| crystal | symmetry | system | observed | theory | remark | result |
|---|---|---|---|---|---|---|
| LaPtNi | Imma | - | - | DFT-PBEsol | - | lowest q = 0 optical phonon frequency ν_opt (minus sign if imaginary) 71.58 cm^-1; e-ph coupling constant 0.227; average distance an electron travels between collisions at 300 K 7.111 nm |
| rhombohedral Ga₃AlP₂Sb₂ | R3m | -1.2% uniaxial strain along [11-20] | - | CAM-B3LYP+SOC | - | average volume per atom 24.3 Å3/atom |
| MgZn2Te3 | P3m1 | - | - | M06 | - | calculated bandgap energy 2.69 eV |
| rhombohedral SrCaS₂ | R3̄m | - | - | DFT-PBEsol | - | electron band mass 0.40 m₀ |
| montroydite (HgO) | Pnma | - | formation enthalpy -90.83 kJ/mol (montroydite (red, orthorhombic), 298.15 K) | rev-vdW-DF2 | - | formation enthalpy -0.40 eV/atom |
| Mg2Zn3S4Se | I-4m2 | - | - | r2SCAN+D4 | - | average volume per atom 21.2 Å3/atom |
| tetragonal SrPdSn₂Si | I4mm | - | - | PET-OMat-S (machine-learned potential) | - | elastic stiffness c44 31.71 GPa; Poisson's ratio (Hill) 0.335; aggregate compressional wave velocity V_P 3.823 km/s; polycrystalline transverse sound velocity 1.903 km/s; Debye temperature from elastic constants 220.4 K |
| rhombohedral MgSe | R3m | - | - | DFT-r2SCAN | without LO-TO splitting | highest Γ-point phonon frequency 329 cm^-1 |
| Hg2Ge2P3As | C2 | - | - | N12 | - | average volume per atom 22.7 Å3/atom |
| AuZn | Pmma | - | AuZn (Pm-3m): volume 15.48 Å³/atom (diffraction) | BEEF-vdW | - | average volume per atom 16.7 Å3/atom |
| tetragonal Cs₂TeO₄ | I4/mmm | on the lattice of Rb2TeO4 | - | RS-DDH | - | calculated bandgap energy 3.73 eV |
| PdPbF6 | R-3 | - | - | DFT-r2SCAN | doubtful: two programs disagree under PBEsol | average volume per atom 15.4 Å3/atom |
| rhombohedral YHfP₂ | R3̄m | - | - | DFT (LDA) | - | calculated bandgap energy 0.00 eV |
| trigonal Al₃PAs₂ | P3m1 | +0.8% biaxial strain in the (0001) plane | - | GFN1-xTB (tight binding) | - | average volume per atom 21.8 Å3/atom |
| monoclinic Ag₄AuSn | C2 | - | - | DFT-PBEsol | - | mean density of states in a window of roughly ±0.4 eV centred on E_F 0.261 states/eV per atom |
| trigonal SrCa₂O₃ | P3̄m1 | at 6 GPa | - | rigid-ion Morse (force field) | - | average volume per atom 13.9 Å3/atom |
| tetragonal MgSc₃Ag₂ | P4/mmm | - | - | DFT (LDA) | - | formation enthalpy -0.25 eV/atom |
| 2H delafossite AgAlO₂ | - | -1.5% biaxial strain in the (11-20) plane | unstrained AgAlO2 (P63/mmc): volume 11.09 Å³/atom (diffraction) | DFT-r2SCAN | - | average volume per atom 10.8 Å3/atom |
| tetragonal CaRhGe₃ | I4mm | - | - | optB88-vdW | doubtful: it includes the strain energy of another functional's geometry | formation enthalpy -0.52 eV/atom |
| β-Si₃N₄ | - | -2.25% uniaxial strain along [11-20], other dimensions held | unstrained Si3N4 (P63/m): electronic permittivity 4; unstrained Si3N4 (β, P63/m): refractive index 2.05 (at 589 nm, in the basal plane) | DFT-PBEsol | - | lowest q = 0 optical phonon frequency ν_opt (minus sign if imaginary) 162.4 cm^-1; average ε_∞ 4.293; directionally averaged long-wavelength refractive index 2.072 |
| cubic Ba₂HfPdO₆ | Fm3̄m | - | - | DFT-PBEsol | without LO-TO splitting | highest Γ-point phonon frequency 766 cm^-1 |
| Ta5ZrCN2 | P3m1 | - | - | DFT-PBEsol | - | formation enthalpy -0.93 eV/atom |
| monoclinic Na₂In₂TeSe₃ | C2 | on the lattice of Ag2In2TeSe3 | - | DFT-HSE06 | - | calculated smallest direct gap 2.502 eV |
| lithium niobate-type MgTiO₃ | - | - | - | MACE-MPA-0 (machine-learned potential) | - | polycrystalline shear modulus in the Voigt-Reuss-Hill approximation 75.84 GPa; aggregate Young's modulus Y (VRH) 195.6 GPa; elastic stiffness c11 296.8 GPa; elastic stiffness c12 116.6 GPa; elastic stiffness c13 83.92 GPa; elastic stiffness c33 245.8 GPa |
| PtPd2Cd | P4/mmm | on the lattice of PtPd2In | - | DFT-HSE06 | - | mean density of states in a window of roughly ±0.2 eV centred on E_F 0.542 states/eV per atom; mean Fermi velocity ⟨v_F⟩ 6.137 10⁵ m/s |
| cubic LaFeF₆ | Fm3̄m | +1.6% biaxial strain in the (110) plane | - | WC | - | highest spin magnetic moment among all atomic sites 4.086 Bohr magnetons |
| monoclinic Nb₈Ni₃Ru | C2/m | -2% biaxial strain in the (001) plane | - | N12 | - | calculated bandgap energy 0.00 eV |
| RbLi2SbBr6 | R-3 | - | - | vdW-DF-cx | without LO-TO splitting | highest Γ-point phonon frequency 317 cm^-1 |
| orthorhombic GaAl₃N₃P | Amm2 | - | - | DFT (LDA) | - | average volume per atom 12.5 Å3/atom |
| tetragonal RhNi₄Al₅ | P4/mmm | - | - | DFT-r2SCAN | - | average volume per atom 12.1 Å3/atom |
| trigonal MgBeZn₄S₆ | P3m1 | - | - | DFT-PBEsol | - | elastic stiffness c13 45.83 GPa; elastic stiffness c33 146.8 GPa; elastic stiffness c44 26.13 GPa; Poisson's ratio (Hill) 0.317; aggregate compressional wave velocity V_P 5.771 km/s; polycrystalline transverse sound velocity 2.987 km/s |
| tetragonal In₂PdNi | P4/mmm | +6.75% shear strain between [001] and [100] | - | SCAN+rVV10 | - | mean density of states in a window of roughly ±0.2 eV centred on E_F 0.374 states/eV per atom; mean Fermi velocity ⟨v_F⟩ 8.328 10⁵ m/s; strain energy 16.05 meV per atom; shear stress τ 4.579 GPa |